Calculated properties

Compound & Space group & Case & Functional & Result & lab value \\
\hline
Mg2AgB3 & Cmcm & - & r2SCAN meta-GGA & minimum over directions of the r2SCAN phonon-limited resistivity ρ at room temperature 7.70 μΩ cm & - \\
wurtz-kesterite Ag2ZnSiS4 & - & - & HSE06 hybrid DFT & calculated smallest valence-to-conduction band separation at the same k-point 3.07 eV & optical gap = 3.28 eV (at an unstated temperature, by diffuse reflectance spectroscopy) \\
Cs3As4OCl6F7 & P1 & - & HSE06 hybrid DFT & calculated smallest valence-to-conduction band separation at the same k-point 5.09 eV; calculated band gap including spin-orbit coupling 5.08 eV; mass per unit volume 2.72 g/cm^3; ΔE vs. competing phases 20 meV atom⁻¹ & - \\
γ-S & P2/c & (110) surface & r2SCAN+rVV10 & specific surface energy 0.12 J m⁻² & - \\
FeCoSi2 & P2_1 & - & r2SCAN meta-GGA & formation enthalpy -0.40 eV atom⁻¹ & - \\
MgScTi6N8 & Fm-3m & - & r2SCAN meta-GGA & ratio of the second-largest to the largest principal plasma energy 1; solar absorptance α_s (flat surface) 40 %; light transmittance τ_v of a layer of thickness 10 nm under daylight illumination 72 %; Q_LSP (−ε′/ε″) at 633 nm 0.46; reflectance (633 nm) 34 %; reflectance contrast between polarisations at 633 nm 0 points & - \\
Mn4Al3As3TeSe3 & Pmn21 & - & r2SCAN+U & magnetic moment per atom 0.00 Bohr magnetons per atom & - \\
MnGeO4 & P2/c & - & r2SCAN meta-GGA & formation enthalpy -1.88 eV atom⁻¹ & - \\
InS & C2/m & - & r2SCAN meta-GGA & bulk modulus K 27 GPa & - \\
BaIr2Sn2 & P4/nmm & - & r2SCAN meta-GGA & volume per atom 23.3 A^3/atom & - \\
BaPtSi3(110) & I4mm & - & r2SCAN meta-GGA & work function φ 3.42 eV & - \\
Rb5AlO4 & P2_1/c & - & r2SCAN meta-GGA & bulk modulus K 23 GPa & - \\
LiIr3O8 & Cmmm & - & r2SCAN meta-GGA & bulk modulus K 199 GPa & - \\
Cs4Pb3Sn & P-43n & temperature: 300 & Boltzmann equation in PET-MAD, on a structure that the potential relaxed and DFT didn't & ratio of coherences' conductivity κ_C to total lattice thermal conductivity at room temperature (Boltzmann equation, machine-learned force field) 39.00 %; proportion of heat-carrying phonon scattering due to 4-phonon interactions at room temperature (Peierls-Boltzmann equation, machine-learning force field) 11.0 %; cutoff MFP giving half of the total lattice thermal conductivity at room temperature by the BTE with a machine-learned force field 24.2 nm; κ_L along a at room temperature (MLIP, BTE) 0.20 W/m·K; lattice thermal conductivity along the b axis at room temperature from the Boltzmann transport equation with a machine-learning potential 0.20 W/m·K; c-axis lattice thermal conductivity at room temperature from the Boltzmann transport equation with a machine-learned potential 0.20 W/m·K & - \\
NaInSe2 & R-3m & - & r2SCAN+rVV10 & volume per atom 23.6 A^3/atom & volume = 23.79 Å³/atom (diffraction) \\
ScW2C3 & P6_3/mmc & wavelength: 633, thickness: 10 & GGA-PBEsol & smallest eigenvalue of the plasma frequency tensor 3.77 eV; ratio of the second-largest to the largest principal plasma energy 1; reflectance (633 nm) 34 %; Q_LSP (−ε′/ε″) at 633 nm 0.00; color coordinate L* 69; a* (redness/greenness) -4 & - \\
BeSi2CN2 & I-4m2 & (001) surface & r2SCAN+rVV10 & specific surface energy 2.83 J m⁻² & - \\
Sc3Zr3TaN8 & R-3m & - & r2SCAN meta-GGA & width of the transparency window above the lowest plasmon 1.00 eV; photon-energy span of the hyperbolic band 0.00 eV; C* 26; color coordinate L* 43; a* (redness/greenness) -1; CIELAB b* -25 & - \\
AuO2(221) & P4_2/mnm & - & r2SCAN meta-GGA & specific surface energy 0.87 J m⁻² & - \\
W2OsN & P-6m2 & (0001) surface & r2SCAN meta-GGA & specific surface energy 2.66 J m⁻² & - \\
PbBiTe2I & P2_1/m & - & HSE06+D3 & volume per atom 35.0 A^3/atom & - \\
ordered Na0.5Li0.5Ag3NiPdO6 & R3 & temperature: 300 & Boltzmann equation in r2SCAN+U & κ_l,avg (300 K, phonon BTE, r2SCAN+U) 11.87 W/m·K; smallest principal value of the lattice thermal conductivity tensor at room temperature from the Boltzmann transport equation with r²SCAN+U 10.64 W/m·K; κ_L,max/κ_L,min at room temperature from the r²SCAN+U phonon BTE 1.35; mean phonon Γ/ω at room temperature (r2SCAN+U BTE) 0.95 %; wave-like tunneling fraction of the lattice thermal conductivity at room temperature from the Boltzmann transport equation with r2SCAN+U 2.90 % & - \\
Al2GeSe4 & C2 & - & r2SCAN meta-GGA & high-frequency dielectric constant ε_∞ (r2SCAN) 7.56 & - \\
TiMoRe2 & R3m & - & r2SCAN meta-GGA & modulus of rigidity (G) 141 GPa; E 364 GPa & - \\